First-principles data

Crystal & Symmetry & Case & Functional & Result & observed \\
\hline
orthorhombic SnHg₂Se₄ & Pmn2₁ & - & r²SCAN+rVV10 & mean atomic volume 29 Å³/atom & SnHg2Se4 (I-4): volume 27.55 Å³/atom (diffraction) \\
hexagonal BiMg₇ & P6̄m2 & - & DFT (PBE) & formation energy from the elements 0.0 eV/atom & - \\
tetragonal Ru₂ScP₂ & I4/mmm & - & r2SCAN meta-GGA & crystal density 7.00 g/cm3; formation energy ΔEcp relative to the most competing phases -10 meV atom⁻¹; atomization energy per atom 5.72 eV/atom; density of states at the Fermi energy 0.36 per eV per atom & - \\
rhombohedral Cs₂ZnSe₂O₆ & R3̄m & - & r²SCAN+rVV10 & formation energy from the elements -1.5 eV/atom & - \\
cubic VTlCs₂F₆ & Fm3̄m & bands: r2scan & constrained RPA (on r²SCAN's bands without spin) & on-site Coulomb repulsion U in the frontier d bands from constrained RPA 6.3 eV; Hund's exchange JH of the frontier d bands from constrained RPA 0.51 eV; cRPA U/W ratio of the frontier d bands 78.86; ratio of the intersite electron-transfer energy cost to the hopping-induced orbital broadening 59.08 & - \\
Na2CoO3 & Cmme & - & r2SCAN meta-GGA & maximum on-site magnetic moment 2.75 μB; saturation magnetization 0.00 T; energetic preference for ferromagnetism over the lowest-lying alternative ordering -302 meV per magnetic atom & - \\
monoclinic Mn₅Br₈ & C2/m & - & r²SCAN+U & mean atomic volume 29 Å³/atom & - \\
tetragonal BeLi₂Cl₄ & I4̄ & - & DFT (PBE) & mean atomic volume 22 Å³/atom & - \\